Simulation summary

Within B3LYP, delta′-Al<sub>3</sub>Li is found to have an elastic constant C33 of 139 GPa, an elastic constant C44 of 24.3 GPa and an elastic constant C66 of 24.3 GPa.
Within vdW-DF3-opt2, L12 AuCu<sub>3</sub> is found to have an elastic constant C33 of 189 GPa, an elastic constant C44 of 68.2 GPa and an elastic constant C66 of 68.2 GPa. As measured, it has a C44 of 66.3 GPa (single crystal).
Within B3LYP, B1 rubidium fluoride is found to have an elastic constant C33 of 51.4 GPa, an elastic constant C44 of 11.2 GPa and an elastic constant C66 of 11.2 GPa. Measurements on RbF (Fm-3m) find a C44 of 9.3 GPa (NaCl type, single crystal, 298 K).
Within HSEsol, C<sub>2</sub>CeNi in Amm2 is found to have an elastic constant C33 of 290 GPa, an elastic constant C44 of 132 GPa and an elastic constant C66 of 82.0 GPa.
Within r2SCAN+U, BFeO<sub>4</sub>Pb in Pnma is found to have an elastic constant C33 of 115 GPa, an elastic constant C44 of 70.5 GPa and an elastic constant C66 of 48.3 GPa.
δ3-molybdenum mononitride was studied in vdW-DF-cx, where its elastic constant C33 equals 775 GPa, its elastic constant C44 equals 280 GPa and its elastic constant C66 equals 184 GPa.
MnP-type chromium arsenide was studied in rev-vdW-DF2, where its elastic constant C33 equals 163 GPa, its elastic constant C44 equals 53.0 GPa and its elastic constant C66 equals 120 GPa.
NdB<sub>6</sub> (neodymium hexaboride) in Pm-3m was studied in PBE, where its elastic constant C33 equals 462 GPa, its elastic constant C44 equals 66.5 GPa and its elastic constant C66 equals 66.5 GPa. Experimentally, it has a C44 of 59 GPa (single crystal, 200 K, ultrasonic).
Within rev-vdW-DF2, Fe3Si in Fm-3m is found to have an elastic constant C33 of 304 GPa, an elastic constant C44 of 149 GPa and an elastic constant C66 of 149 GPa. As measured, it has a C44 of 135 GPa (single crystal, 293 K, ultrasonic).
Within B3LYP, NaCl-type terbium mononitride is found to have an elastic constant C33 of 315 GPa, an elastic constant C44 of 128 GPa and an elastic constant C66 of 128 GPa.
Within AM05, Mg10Si3O14(OH)4 in Pnn2 is found to have an elastic constant C33 of 266 GPa, an elastic constant C44 of 83.8 GPa and an elastic constant C66 of 83.0 GPa.
3C-SiC in F-43m was studied in LDA, where its elastic constant C33 equals 403 GPa, its elastic constant C44 equals 252 GPa and its elastic constant C66 equals 252 GPa. Experiment gives it a C44 of 256 GPa (β, single crystal, 298 K).
Within r2SCAN, hcp Hf in P63/mmc is found to have an elastic constant C33 of 206 GPa, an elastic constant C44 of 60.9 GPa and an elastic constant C66 of 60.3 GPa. In experiments on Hf (P63/mmc), the C33 is 196.9 GPa (α, hcp, single crystal, 298 K, adiabatic), the C44 is 55.7 GPa (single crystal, 300 K) and the C66 is 57.2 GPa (hcp, single crystal, 73 K, contains 4.1 mass% Zr).
Within vdW-DF-cx, orthorhombic zinc monoantimonide is found to have an elastic constant C33 of 96.1 GPa, an elastic constant C44 of 18.8 GPa and an elastic constant C66 of 33.1 GPa.
Within vdW-DF3-opt2, NaCaB<sub>5</sub>O<sub>6</sub>(OH)<sub>6</sub>·5H<sub>2</sub>O in P-1 is found to have an elastic constant C33 of 70.4 GPa, an elastic constant C44 of 20.3 GPa and an elastic constant C66 of 15.1 GPa.
CaTiSiO<sub>5</sub> (calcium titanium silicate) in C2/c was studied in revTPSS, where its elastic constant C33 equals 236 GPa, its elastic constant C44 equals 49.8 GPa and its elastic constant C66 equals 65.6 GPa.